Calculated properties

zircon-type yttrium arsenate; r2SCAN; volume 13.1 Å³/atom; vs measured: volume 12.40 Å³/atom (diffraction)
Lu3(BO3)(CO3)3 in R32; r2SCAN; volume 13.1 Å³/atom
Hg3(SO4)S2 in R3m; rev-vdW-DF2; volume 22.9 Å³/atom
Pt2BeGa2Si in P-4m2; r2SCAN; volume 15.8 Å³/atom